Computed values

Within PET-OMAD-S (machine-learned potential), a (1 1 0) slab of Zr-Ru-Rh compound Zr4RuRh [P4/mmm] (6.9 Å thick film) is found to have a γ_surf of 1.67 J m⁻². Within r²SCAN+SOC, LaRuIrAsP [C2221] is found to have a density of states N(E) averaged over approximately EF ± 0.4 eV of 0.465 states/eV per atom. A substitutional ruthenium impurity at the iridium site (RuIr) in Y-Ir compound Y5Ir2 [P-1] (1/8 substitution) was studied in HSE, where its density of states N(E) averaged over approximately EF ± 0.4 eV equals 0.740 states/eV per atom. Within optPBE-vdW, a (11-20) slab of CsAgTeCl6 [P312] (10.4 Å thick film) is found to have an electron affinity χ of 4.77 eV. A substitutional magnesium impurity at the titanium site (MgTi) in TiNbGe (titanium niobium germanide) [P4/nmm] (1/8 substitution) was studied in GGA-PBEsol, where its density of states N(E) averaged over approximately EF ± 0.4 eV equals 0.690 states/eV per atom. A substitutional iodine impurity at the tellurium site (ITe) in tetradymite (Bi2Te2S) [R-3m] (1/14 substitution) was studied in HSE06+D3(BJ), where its theoretical width of the largest electronic gap close to EF equals 0.439 eV and its theoretical HOMO-LUMO energy gap ΔEHL equals 0.000 eV. Experiment gives undoped Bi2Te2S (R-3m) a band gap of 0.22 eV (polycrystal, from the Seebeck coefficient against temperature). Within GGA-PBEsol, a neutral rhodium vacancy (VRh) (11-fold site) in CaRh6Ge3Sb [P-6m2] (33 atoms per supercell) is found to have a density of states N(E) averaged over approximately EF ± 0.4 eV of 0.409 states/eV per atom. Within HSE03, a (0001) slab of Lu2O3 (lutetium oxide) [R-3c] (9.8 Å thick film) is found to have a theoretical direct band gap of 3.159 eV. Experimentally, bulk Lu2O3 (cubic, Ia-3) has a band gap of 5.8 eV. Sc4SbTe3 [Cmmm] was studied in r²SCAN+SOC, where its density of states N(E) averaged over approximately EF ± 0.4 eV equals 0.674 states/eV per atom. Within r²SCAN+D4, a sheet of BaBi2F12 [P-1] (2 layers) is found to have a theoretical direct band gap of 3.583 eV. Within mBEEF, a neutral native iridium interstitial (Ir_i) in SrIr2Si2 (strontium iridium silicide) [I4/mmm] (25 atoms per supercell) is found to have a density of states N(E) averaged over approximately EF ± 0.4 eV of 0.245 states/eV per atom. The (010) surface of In2AlSb3 [Cm] (8.6 Å film) was studied in GGA-PBEsol, where its average distance from each atom to its closest neighbor equals 2.844 Å, its film thickness (nucleus to nucleus) equals 6.155 Å and its shortest interatomic contact equals 2.722 Å. Within DD-RSH-CAM+SOC, a substitutional lead impurity at the zinc site (PbZn) in chalcopyrite ZnSiAs2 [I-42d] (1/10 substitution) is found to have a theoretical width of the largest electronic gap close to EF of 0.772 eV and a theoretical HOMO-LUMO energy gap ΔEHL of 0.692 eV. Experiment gives undoped ZnSiAs2 (I-42d) a band gap of 1.7 eV. As substituting for Te (5-fold site) in Fr2Te3 [Cc] (1 in 18) was studied in GGA-PBEsol, where its total spin magnetic moment of the cell equals 1 μ_B and its largest on-site spin moment equals 0.289 μ_B. Within GGA-PBEsol, a (1 0 0) slab of Nb-Mo compound NbMo4 [I4/m] (7.1 Å thick film) is found to have a WF of 4.33 eV. As substituting for Al in AgAlO2 [P63/mmc] (12.5% As) was studied in HSE, where its unit-cell edge length a equals 2.934 Å, its c-axis lattice parameter equals 12.27 Å, its average distance from the impurity site to the 6 nearest atoms equals 2.075 Å and its change in average atomic volume equals 3.647 %.